Calculated properties

ZrHfCN (space group R3m) / revPBE / D(E) averaged from about 0.2 eV below to about 0.2 eV above EF: 0.246 states/eV per atom
TiMoN2 (space group P63/mmc), -2% biaxial strain in the (0001) plane / DFT-PBEsol / D(E) averaged from about 0.2 eV below to about 0.2 eV above EF: 0.571 states/eV per atom
PtGeSTe (space group R3m) / revTPSS / D(E) averaged from about 0.2 eV below to about 0.2 eV above EF: 0.515 states/eV per atom / mean carrier speed at the Fermi energy: 8.292 10⁵ m/s
WTi (space group R-3m) / DFT-r2SCAN / D(E) averaged from about 0.2 eV below to about 0.2 eV above EF: 1.401 states/eV per atom / mean carrier speed at the Fermi energy: 3.875 10⁵ m/s
Ta3ZrSi4 (space group Pmm2) / DFT-PBEsol / D(E) averaged from about 0.2 eV below to about 0.2 eV above EF: 0.468 states/eV per atom
L12 PbPt3 (space group Pm-3m) / DFT-PBEsol / D(E) averaged from about 0.2 eV below to about 0.2 eV above EF: 0.284 states/eV per atom / mean carrier speed at the Fermi energy: 3.047 10⁵ m/s / G_VRH: 51.68 GPa / VRH Young's modulus: 143.0 GPa / single-crystal elastic constant C11: 255.2 GPa / single-crystal elastic constant C12: 180.6 GPa
CaY2CrO6 (space group R-3) / DFT-PBE / D(E) averaged from about 0.2 eV below to about 0.2 eV above EF: 0.564 states/eV per atom / spin polarization near EF: 100 % / max. atomic spin moment ms: 1.780 Bohr magnetons
Cu2Ge2Se2TeS (space group Pm) / rVV10 / D(E) averaged from about 0.2 eV below to about 0.2 eV above EF: 0.465 states/eV per atom
Mn2Cu2PAs (space group P4mm) / DFT-r2SCAN / D(E) averaged from about 0.2 eV below to about 0.2 eV above EF: 0.207 states/eV per atom / max. atomic spin moment ms: 3.464 Bohr magnetons
MoWGe2Si2 (space group P4/mmm) / WC / D(E) averaged from about 0.2 eV below to about 0.2 eV above EF: 0.147 states/eV per atom
WTa5N3 (space group Cm), under biaxial strain of -3% in the (100) plane / DFT-r2SCAN / D(E) averaged from about 0.2 eV below to about 0.2 eV above EF: 0.394 states/eV per atom / strain energy: 44.94 meV atom⁻¹ / mean biaxial stress (tension positive): -18.89 GPa
PtTe (space group R-3m), under biaxial strain of -1% in the (0001) plane / PBE+D3(BJ) / D(E) averaged from about 0.2 eV below to about 0.2 eV above EF: 0.478 states/eV per atom / mean carrier speed at the Fermi energy: 8.335 10⁵ m/s / strain energy: 2.149 meV atom⁻¹ / mean biaxial stress (tension positive): -1.435 GPa
ruthenium monosilicide (space group P6_3/mmc), at 4.5 gigapascals / DFT-r2SCAN / D(E) averaged from about 0.2 eV below to about 0.2 eV above EF: 0.457 states/eV per atom / enthalpy relative to the P213 phase: 280.7 meV atom⁻¹
W3Mo (space group P2/m), +0.75% uniaxial strain along [100] / DFT-PBE / D(E) averaged from about 0.2 eV below to about 0.2 eV above EF: 0.490 states/eV per atom
WNi (space group P4/mmm), -3.6% biaxial strain in the (001) plane, other dimensions held / DFT-r2SCAN / D(E) averaged from about 0.2 eV below to about 0.2 eV above EF: 0.929 states/eV per atom / mean carrier speed at the Fermi energy: 4.232 10⁵ m/s
WSbBr (space group P-6m2) / DFT (LDA) / D(E) averaged from about 0.2 eV below to about 0.2 eV above EF: 0.741 states/eV per atom
silver aluminium telluride (space group P3m1) / DFT-PBEsol / D(E) averaged from about 0.2 eV below to about 0.2 eV above EF: 0.191 states/eV per atom / mean carrier speed at the Fermi energy: 2.889 10⁵ m/s
MoW (space group Cmme), at 6 gigapascals / vdW-DF-cx / D(E) averaged from about 0.2 eV below to about 0.2 eV above EF: 0.552 states/eV per atom / mean carrier speed at the Fermi energy: 7.490 10⁵ m/s
LiAg3 (space group I4/mmm) / PW91 / D(E) averaged from about 0.2 eV below to about 0.2 eV above EF: 0.279 states/eV per atom / mean carrier speed at the Fermi energy: 11.07 10⁵ m/s
Mo2LiNaO4 (space group C2/m), +1.6% (100) biaxial strain, out-of-plane dimension fixed / DFT-PBE (remark: doubtful) / D(E) averaged from about 0.2 eV below to about 0.2 eV above EF: 0.121 states/eV per atom
NbVN2 (space group P3m1) / DFT-r2SCAN / D(E) averaged from about 0.2 eV below to about 0.2 eV above EF: 0.485 states/eV per atom / mean carrier speed at the Fermi energy: 2.799 10⁵ m/s
CuAu2Zr6 (space group C2/m) / DFT-PBE / D(E) averaged from about 0.2 eV below to about 0.2 eV above EF: 0.589 states/eV per atom
SnMn3C (space group Pm-3m) / DFT-PBEsol / D(E) averaged from about 0.2 eV below to about 0.2 eV above EF: 0.744 states/eV per atom / spin polarization near EF: -39.62 % / max. atomic spin moment ms: 1.035 Bohr magnetons [measured: ordered moment = 2.4 μB (cubic antiperovskite, powder, for Mn, neutron diffraction)]
platinum monogermanide (space group Pnma), cell parameters taken from NiGe / TPSS / D(E) averaged from about 0.2 eV below to about 0.2 eV above EF: 0.200 states/eV per atom